First-principles data

formula & space group & system & theory & remark & result & lab value \\
\hline
chalcopyrite zinc germanium nitride & - & - & PET-OMat-S (machine-learned potential) & - & volume 11.7 Å³ per atom & ZnGeN2 (Pna21): volume = 11.40 Å³/atom (diffraction) \\
gold(I) nitride (Au$_3$N) & Pm$\bar{3}$m, no. 221 & - & HISS & - & bulk modulus 115 GPa & - \\
rubidium azide (RbN$_3$) & P4/mmm, no. 123 & - & HSE06+BSE & - & binding energy of the lowest direct exciton 2.939 eV & - \\
InGa$_4$AlSb$_6$ & P3m1, no. 156 & -3% [11$\bar{2}$0] uniaxial strain & MACE-MPA-0 (machine-learned potential) & - & energy relative to the unstrained cell 5.757 meV/atom; uniaxial stress, positive in tension -2.000 GPa & - \\
LiLa$_2$O$_3$H & Immm, no. 71 & - & MACE-MPA-0 (machine-learned potential) & - & volume 12.5 Å³ per atom & - \\
WTiMoS$_6$ & P3m1, no. 156 & - & DFT-LDA & - & density of states within about 0.2 eV of the Fermi level 0.186 states/eV per atom & - \\
cobalt sulfarsenide (CoAsS) & Pmn2$_1$, no. 31 & shear strain of +3.6% between the [010] and [001] directions & hybrid DFT (HSE06) & - & theoretical band gap 0.80 eV & unstrained CoAsS (cobaltite, Pca21): band gap = 0.75 eV (298 K) \\
Bi2O2Te & I4/mmm & +0.8% biaxial strain in the (110) plane & hybrid DFT (HSE06) & - & theoretical smallest direct gap 1.625 eV; energy relative to the unstrained cell 1.263 meV/atom; mean in-plane stress, positive in tension 1.226 GPa & - \\
vacancy-ordered double perovskite rubidium hexachlorostannate & Fm$\bar{3}$m, no. 225 & - & TM & - & theoretical band gap 2.66 eV & optical gap = 4.42 eV (powder, diffuse reflectance) \\
ordered Sr$_{0.75}$Ca$_{0.25}$Br$_2$ & I4/mmm, no. 139 & +1.5% [001] uniaxial strain & hybrid DFT (HSE06) & - & lattice constant a 7.331 Å; lattice constant c 14.91 Å; density 3.903 g/cm³; mean distance to the nearest neighbour 3.160 Å; shortest distance from Br to its first shell of neighbours 3.144 Å; longest distance from Br to its first shell of neighbours 3.787 Å & - \\
Ti$_4$Co$_2$AlGa$_5$ & I4mm, no. 107 & - & DFT (r2SCAN) & - & net moment 0.11 μB per atom & - \\
In$_2$Ga$_5$P$_7$ & R3m, no. 160 & - & PBE0 & - & theoretical smallest direct gap 2.499 eV & - \\
HfZrTi$_2$N$_4$ & I4/mmm, no. 139 & - & PET-OMAD-S (machine-learned potential) & - & energy of formation -1.91 eV per atom & - \\
BaSrPF & P4/nmm, no. 129 & - & DFT (PBEsol) & - & elastic constant C44 -1.49 GPa & - \\
HfNi$_4$Pt & F$\bar{4}$3m, no. 216 & - & RPA@PBEsol & doubtful: it includes the strain energy of another functional's geometry & energy of formation -0.50 eV per atom & - \\
SnTiO$_3$ & P2$_1$/m, no. 11 & - & TASK & - & hole mass (harmonic mean over directions) 1.303 m_e & - \\